DFT results

According to PBEsol, α-caesium bifluoride has a G_Hill of 8.36 GPa, a modulus of elasticity (Hill average) of 22.25 GPa, an elastic modulus C11 of 30.95 GPa, an elastic modulus C12 of 19.25 GPa and an elastic modulus C13 of 14.03 GPa.

At the r²SCAN+rVV10 level, Ta2NbN3 (R32) (+3.6% biaxial strain in the (0001) plane, other dimensions held) shows a theoretical bandgap energy of 0.00 eV.

According to PBEsol, K4Cl3F (Pm-3m, no. 221) has a V/N of 28.0 A^3/atom.

According to PBEsol, TaMo (P4/nmm, no. 129) has a Debye temperature (elastic) of 354.2 K.

At the PET-OMat-S (machine-learned potential) level, Ag2ZnGe (F-43m, no. 216) (using the Li2ZnGe cell parameters) shows an elastic modulus C11 of 159.0 GPa, an elastic modulus C12 of 211.6 GPa and an elastic modulus C44 of 42.91 GPa.

At the PET-OMAD-S (machine-learned potential) level, hexagonal lanthanum(III) oxide (P-3m1, no. 164) (at 8 GPa) (remark: doubtful: it relaxed to a cell whose proportions differ from the given one's by over 8%) shows a lowest optical-branch frequency at the BZ center (negative for an imaginary mode) of 133.1 cm⁻¹.

According to PBEsol, vacancy-ordered double perovskite cesium hexachlorostannate(IV) (Fm-3m, no. 225) has a bulk modulus B of 11 GPa.

According to r²SCAN, NbTa2 (P-3m1, no. 164) (using the NbMo2 cell parameters) (remark: without LO-TO splitting) has a highest-frequency Γ mode without LO–TO splitting of 203 cm⁻¹.

At the EAM (force field) level, NiAgCu2 (I4/mmm, no. 139) shows a G_Hill of 20.65 GPa, a modulus of elasticity (Hill average) of 58.39 GPa, an elastic modulus C11 of 123.7 GPa, an elastic modulus C12 of 102.7 GPa, an elastic modulus C13 of 111.7 GPa and an elastic modulus C33 of 124.8 GPa.

According to RPBE+D3, CaF2 (Fm-3m) (at 8 GPa) has a theoretical minimum vertical band gap of 8.610 eV. As measured, CaF2 (Fm-3m) at ambient pressure has a smallest direct gap of 12.1 eV (far-UV reflectance).

At the HSE06@PBE level, cubic barium tin oxide (at 10 GPa) shows a theoretical bandgap energy of 3.38 eV. In the lab, BaSnO3 (perovskite, Pm-3m) at ambient pressure shows a band gap of 3.1 eV.

At the PBEsol on HSE06 bands + SOC level, cadmium(II) telluride (at 1.5 GPa) shows an isotropic average of the electron mobility at T = 300 K of 1338 cm2/V·s and a hole mobility μ_h at 300 K (averaged over directions) of 118.5 cm2/V·s. Measurements on CdTe (F-43m) find an electron mobility of 1050 cm²/(V s) (300 K, undoped) and a hole mobility of 100 cm²/(V s) (300 K, undoped).

At the PBEsol level, PbGe3O8 (Immm, no. 71) shows a bulk modulus B of 192 GPa.

At the PBEsol level, rock-salt barium monoxide (Fm-3m, no. 225) shows a theoretical minimum vertical band gap of 1.832 eV. In the lab, BaO (Fm-3m) shows a smallest direct gap of 3.98 eV (NaCl type, single crystal, 2 K, direct gap at X point).

At the PET-OMAD-S (machine-learned potential) level, magnesium carbodiimide (C2/m, no. 12) shows a Γ-point frequency of the computational cell's topmost phonon branch of 2123 cm⁻¹.

According to PET-OMAD-S (machine-learned potential), lithium hexafluoroarsenate(V) (R-3, no. 148) has a G_Hill of 15.78 GPa, a modulus of elasticity (Hill average) of 35.87 GPa, an elastic modulus C11 of 31.78 GPa, an elastic modulus C12 of -1.41 GPa, an elastic modulus C13 of 12.41 GPa and an elastic modulus C33 of 50.55 GPa.

According to PBEsol, rhodium aluminide (R-3m, no. 166) has a G_Hill of 112.0 GPa, a modulus of elasticity (Hill average) of 286.0 GPa, an elastic modulus C11 of 368.0 GPa, an elastic modulus C12 of 140.4 GPa, an elastic modulus C13 of 132.4 GPa and an elastic modulus C33 of 373.1 GPa.

According to PBEsol, hexagonal cadmium(II) selenide (remark: without LO-TO splitting) has a highest-frequency Γ mode without LO–TO splitting of 185 cm⁻¹.

At the HSE06 level, Ga2AlN3 (I-4m2, no. 119) (under biaxial strain of +1% in the (001) plane) shows a theoretical minimum vertical band gap of 3.720 eV. In experiments on Ga2AlN3 (alloy, P63mc), the band gap is 4.09 eV (film, photoluminescence peak).

At the GFN1-xTB (tight binding) level, copper (under biaxial strain of -1.5% in the (001) plane) shows an energy difference ΔE with respect to the unstrained lattice of 0.821 meV per atom and a mean in-plane stress (negative in compression) of -0.737 GPa.

According to PBE, PbFBr (P4/nmm) (on the lattice of BaFBr) has a theoretical bandgap energy of 2.33 eV.

According to PET-MAD-S 1.6 (machine-learned potential), kotulskite (palladium monotelluride) (under biaxial strain of +0.75% in the (0001) plane) has a V/N of 22.0 A^3/atom. When unstrained PdTe (P63/mmc) is measured, the volume is 21.17 Å³/atom (diffraction).

According to SevenNet-0 (machine-learned potential), TaRuNiAl (P4mm, no. 99) (remark: doubtful: it relaxed to a cell whose proportions differ from the given one's by over 8%) has a V/N of 14.4 A^3/atom.

At the PBEsol level, white tin (elemental tin) (at 1 GPa) shows a unit-cell parameter a of 5.786 Å, a c-axis lattice parameter of 3.156 Å, a calculated density of 7.461 g/cm³, an average nearest-neighbor distance of 2.999 Å, a shortest Sn–neighbor distance in the first coordination shell of 2.999 Å and a distance from tin to the furthest atom in its first coordination sphere of 3.156 Å. Experimentally, Sn (beta, tetragonal, I41/amd) at ambient pressure has a = 5.831, c = 3.182 Å. Experimentally, Sn (white tin (β, body-centred tetragonal), I41/amd) at ambient pressure has a density of 7.3 g/cm³.

According to SevenNet-0 (machine-learned potential), Zr2NbCN2 (P-3m1, no. 164) (remark: without LO-TO splitting) has a highest-frequency Γ mode without LO–TO splitting of 513 cm⁻¹.

According to PBEsol, SnN3 (R-3m, no. 166) has a G_Hill of 50.96 GPa, a modulus of elasticity (Hill average) of 131.7 GPa, an elastic modulus C11 of 192.1 GPa, an elastic modulus C12 of 107.2 GPa, an elastic modulus C13 of 42.52 GPa and an elastic modulus C33 of 190.9 GPa.

At the PBEsol level, Sc2GaN3 (I4/mmm, no. 139) (remark: doubtful) shows a lowest optical-branch frequency at the BZ center (negative for an imaginary mode) of 67.16 cm⁻¹.

According to PBEsol, cubic lutetium dihydride (under biaxial strain of +0.75% in the (001) plane) has a basal-plane ρλ of 13.74 10⁻¹⁶ Ω m², a ρλ figure of merit for c-axis transport of 13.96 10⁻¹⁶ Ω m², an energy difference ΔE with respect to the unstrained lattice of 0.597 meV per atom and a mean in-plane stress (negative in compression) of 1.195 GPa.

At the PET-OMat-S (machine-learned potential) level, MgO (Fm-3m) (+1% biaxial strain in the (110) plane) shows an energy difference ΔE with respect to the unstrained lattice of 2.110 meV per atom and a mean in-plane stress (negative in compression) of 3.475 GPa.

At the PBEsol level, rock-salt magnesium selenide (Fm-3m, no. 225) (at 4.5 GPa) shows a bulk modulus B of 83 GPa. Measurements on MgSe (Fm-3m) find a bulk modulus of 62.8 GPa (powder, energy-dispersive X-ray diffraction under pressure).

According to PBEsol, aluminium arsenide (under uniaxial strain of -3.6% in the [110] direction) (remark: without LO-TO splitting) has a highest-frequency Γ mode without LO–TO splitting of 364 cm⁻¹. As measured, unstrained AlAs (zinc blende, F-43m) has a highest zone-centre phonon of 363 cm⁻¹ (Raman).

According to PBEsol, InGaAlSb3 (Imm2, no. 44) (remark: without LO-TO splitting) has a highest-frequency Γ mode without LO–TO splitting of 316 cm⁻¹.